Calculated properties

With RPBE, we obtain for ScSi₂NbO₈ (space group I4̄m2) an average electron effective mass of 2.02 m0.

Calculations on V₉Ni₂P₄ (space group P4/mbm) with GGA-PBE yield a unit-cell parameter a of 10.86 Å and a length of lattice vector c of 3.219 Å.

With GGA-PBE, we obtain for Sr₂TiSnO₆ (space group I4/m) a calculated Eg (direct) of 3.020 eV.

With GGA-PBEsol, we obtain for Ta₃Nb₄Ru₇ (space group P4mm) ((001) in-plane biaxial strain of +1.5%) a calculated band gap of 0.00 eV.

Calculations on L12 Ni₃Pt with SCAN yield a mean density of states in a window of roughly ±0.2 eV centred on EF of 1.180 states/eV per atom, a spin polarization near the Fermi level of -72.78 % and a largest local magnetic moment (spin contribution) of 0.866 μB.

Calculations on indium(III) nitride (InN) (space group F4̄3m) with GGA-PBE yield a Hill-averaged shear modulus GH of 50.35 GPa, a Hill Young's modulus EH of 131.7 GPa, an elastic stiffness coefficient c11 of 151.4 GPa, an elastic stiffness coefficient c12 of 95.30 GPa, an elastic stiffness coefficient c44 of 74.50 GPa and a Poisson's ratio (Voigt–Reuss–Hill average) of 0.307.

Calculations on AuAgCo₂In₂ (space group P6̄m2) with GGA-PBE (remark: not the ground state; doubtful) yield a mean density of states in a window of roughly ±0.2 eV centred on EF of 0.887 states/eV per atom.

With GGA-PBE, we obtain for HfTiO4 (space group Pmn21) an enthalpy of formation of -3.26 eV atom⁻¹. Experiment gives HfTiO4 (orthorhombic alpha-PbO2 type, disordered, Pbcn) a formation enthalpy of -2034 kJ/mol (powder, 298 K, oxide-melt solution calorimetry with tabulated oxide enthalpies).

Calculations on titania(B) (space group C2/m) ((010) in-plane biaxial strain of +1.2%) with optB88-vdW yield a mh* (harmonic average over directions) of 4.059 m0, a total energy per atom referenced to zero strain of 3.339 meV per atom and an average in-plane stress (tensile positive) of 3.609 GPa. Experiment gives unstrained TiO2 (anatase, I41/amd) a hole mass of 0.8 m_e.

Calculations on tungsten dioxydifluoride (WO₂F₂) (space group Pmc2₁) ((100) in-plane biaxial strain of -2%) with DFT-LDA yield a volume of 17.6 Å³ per atom.

Calculations on HfZrSn₂O₈ (space group C2/m) with GGA-PBE yield a volume of 12.8 Å³ per atom.

Calculations on HgZnSe₂ (space group P3m1) ((101̄0) in-plane biaxial strain of -0.8%) with r²SCAN yield a total energy per atom referenced to zero strain of 0.964 meV per atom and an average in-plane stress (tensile positive) of -0.701 GPa.

With HSE06@PBE, we obtain for InGaSSe (space group R3m) a calculated Eg (direct) of 1.345 eV.

Calculations on orthorhombic silicon(IV) selenide (space group Ibam) with PBE+D3 yield an average electron effective mass of 0.71 m0.

Calculations on PtNi3GeSi3 (space group Pm) with GGA-PBE yield a unit-cell parameter a of 5.332 Å, a lattice parameter b of 3.452 Å, a length of lattice vector c of 5.832 Å, a ρ_calc of 8.169 g/cm³, an avg. NN distance rNN of 2.345 Å and a lattice parameter β (conventional cell) of 90.13 degrees.

Calculations on Fe6PbO8 (space group I4/mmm) with r²SCAN yield a magnetization M of 0.00 μB/atom.

With GGA-PBEsol, we obtain for Al₂Cu (space group P3̄m1) (ε_[11̄00] = +1%, uniaxial) a volume of 14.5 Å³ per atom. As measured, unstrained Al2Cu (I4/mcm) has a volume of 14.96 Å³/atom (diffraction).

Calculations on BFO (BiFeO₃) (space group R3c) ((0001) in-plane biaxial strain of -0.5%) with HSEsol (remark: not the ground state) yield a largest local magnetic moment (spin contribution) of 3.994 μB. Experiment gives unstrained BiFeO3 (R3c) an ordered moment of 3.75 μB (for Fe).

With GGA-PBEsol, we obtain for YInGa₂O₆ (space group R3) a Hill-averaged shear modulus GH of 66.90 GPa, a Hill Young's modulus EH of 178.2 GPa, an elastic stiffness coefficient c11 of 301.6 GPa, an elastic stiffness coefficient c12 of 162.4 GPa and an elastic stiffness coefficient c13 of 117.7 GPa.

Calculations on cubic cesium trichlorostannate (space group Pm3̄m) with PBEsol+D3(BJ) yield a Poisson's ratio (Voigt–Reuss–Hill average) of 0.326, a longitudinal wave velocity of the polycrystalline aggregate of 3.439 km/s, a polycrystalline transverse sound velocity of 1.747 km/s and a θD from the mean sound velocity of 182.4 K.

Calculations on zinc-blende SiGe (space group F-43m) with HSE yield a calculated band gap of 1.12 eV. As measured, Si0.5Ge0.5 (alloy, amorphous) has an optical gap of 1.45 eV (film, hydrogenated a-Si,Ge:H, about 50 at.% Ge, glow discharge, Tauc plot).

With HSEsol, we obtain for cubic perovskite calcium titanium oxide a calculated band gap of 3.28 eV. Measurements on CaTiO3 (Pnma) find a band gap of 3.4 eV (n-type).

Calculations on CuAl₃ (space group I4/mmm) with GGA-PBEsol yield a ρ_calc of 4.054 g/cm³, an avg. NN distance rNN of 2.755 Å, a unit-cell parameter a of 3.897 Å, a length of lattice vector c of 7.795 Å and a mean distance d_avg of the 12 nearest atoms from the Cu site of 2.756 Å.

Calculations on LuTe₂ (space group P4/nmm) with SevenNet-l3i5 (machine-learned potential) yield an enthalpy of formation of -1.03 eV atom⁻¹.

With GGA-PBEsol, we obtain for a 2D form of Sb₂SeTe₂ (remark: doubtful) an ionization potential of 4.93 eV.

Calculations on Bi₄SeTe₅ (space group Cm) (pressurized to 4 GPa) with vdW-DF-cx yield a mean density of states in a window of roughly ±0.2 eV centred on EF of 0.068 states/eV per atom.

With r2SCAN+rVV10, we obtain for TaW₂SnSe₃S₅ (space group P3m1) ((0001) in-plane biaxial strain of +2.4%) (remark: doubtful: the result may owe much to the strain of another method's geometry) a mean density of states in a window of roughly ±0.4 eV centred on EF of 0.284 states/eV per atom.

With PBE+D3(BJ), we obtain for BaCuTeF (space group P4/nmm) a volume of 22.6 Å³ per atom.

With MACE-MPA-0 (machine-learned potential), we obtain for TiPd₂Mg (space group P4/mmm) a volume of 16.3 Å³ per atom.

Calculations on Nb₄AsP₃ (space group Pmm2) (ε_[010] = -0.75%, uniaxial) with GGA-PBEsol yield a first-shell P bond distance (max.) of 2.534 Å and a mean lateral strain ε_lat of 0.258 %.

With GGA-PBE, we obtain for Sn₃GeSi₂N₈ (space group Pm) ((100) in-plane biaxial strain of +2%) a total energy per atom referenced to zero strain of 7.962 meV per atom and an average in-plane stress (tensile positive) of 4.687 GPa.

With PET-OMat-S+D3(BJ) (machine-learned potential), we obtain for NaNdS₂ (space group R3̄m) ((0001) in-plane biaxial strain of +1%) a volume of 23.8 Å³ per atom.